First-principles data

According to PBEsol, WCoSi in Pnma has a lattice constant a of 6.004 Å, a lattice constant b of 3.602 Å, a lattice constant c of 6.850 Å, a density of 12.14 g/cm³, a mean distance to the nearest neighbour of 2.340 Å and a shortest distance between two atoms of 2.251 Å. According to PBEsol, InBi in No. 129 has a density of states within about 0.2 eV of the Fermi level of 0.274 states/eV per atom and a mean Fermi velocity of 6.577 10⁵ m/s. At the PBEsol level, an Al-on-Si substitution (site 2 of 3) in Ge3Si3N8 in No. 6 (1 in 6) shows a lattice constant a of 7.876 Å, a lattice constant b of 3.009 Å, a lattice constant c of 7.893 Å, a mean distance from the doped site to its 4 nearest neighbours of 1.843 Å and a change in volume per atom of 1.681 %. According to PBE+U+D3(BJ), the (100) surface of Mg3Zn2HgO6 in C2 (4.9 Å film) has an electron affinity of 4.3 eV. According to PBEsol, the (010) surface of HfTiN in Cmmm (15.0 Å film) has a surface energy of 2.8 J/m2. According to PBE, a F-on-O substitution in Cu2OSe in No. 115 (25% F) has a lattice constant a of 3.261 Å, a lattice constant c of 5.988 Å, a mean distance from the doped site to its 4 nearest neighbours of 2.122 Å and a change in volume per atom of 2.269 %. At the SevenNet-0 (machine-learned potential) level, stannite-type CuZn2GaS4 shows a volume of 20 Å³/atom. Experiment gives CuZn2GaS4 (I-42m) a volume of 19.03 Å³/atom (299 K, diffraction). According to SevenNet-l3i5 (machine-learned potential), TaNb in No. 221 has a bulk modulus of 185 GPa. At the LDA level, Heusler MnCo2Sb(110) (4.2 Å film) shows a magnetic moment of 1.4 μB/atom. According to PBE+D3(BJ), BiSbS3 in No. 11 has a volume of 25 Å³/atom. At the EAM (force field) level, AgAu in No. 194 shows a volume of 17 Å³/atom. At the HSE06@PBE level, GaAlO3 in R-3 shows a computed band gap of 5.9 eV. Measurements on GaAlO3 (alloy, R-3c) find a band gap of 6.45 eV (film, XPS energy-loss onset). At the r2SCAN level, Sn2GeSeTe2(11-20) in No. 156 (6.4 Å film) shows a computed band gap of 0.7 eV. According to PBEsol, Fe3HgC in No. 221 has a magnetic moment of 1.3 μB/atom. According to PET-OMat-S (machine-learned potential), GeSi5N8 in Pm has a formation energy of -1.0 eV/atom. According to r2SCAN, wulfenite (PbMoO4) in No. 88 has a computed band gap of 3.0 eV.